Computed values

[DFT (r2SCAN)] lutetium aluminum carbide (LuAl3C3) [P6_3/mmc]: atomic volume = 12.1 Å^3/atom
[GFN1-xTB (tight binding)] ordered Sn0.25Si0.75 [P3m1], external pressure of 1.5 GPa: atomic volume = 23.7 Å^3/atom
[SevenNet-l3i5 (machine-learned potential)] Zr6CAs5 [C2/m]: atomic volume = 19.4 Å^3/atom
[DFT (r2SCAN)] SrScGeH [P-6m2]: atomic volume = 21.0 Å^3/atom
[DFT (PBEsol)] ordered Hf0.5Zr0.5TaSi2 [Pmm2]: atomic volume = 16.6 Å^3/atom
[PET-MAD-S 1.6 (machine-learned potential)] scandium tantalum phosphide (ScTaP2) [P-3m1]: atomic volume = 17.5 Å^3/atom
[DFT (PBE)] ordered Hg0.5Cd0.5S0.5Se0.5 [Pmm2]: atomic volume = 28.4 Å^3/atom
[DFT-LDA] potassium silicofluoride [Fm-3m], -1% biaxial strain parallel to (111): atomic volume = 13.0 Å^3/atom; vs lab value: unstrained K2SiF6 (Fm-3m): volume = 14.99 Å³/atom (diffraction)